## tetragonal BLiO2
r2SCAN results
calculated band gap Eg: 8.14 eV
expt.: BLiO2 (P21/c): optical gap = 7.56 eV (vacuum-UV transmission cutoff)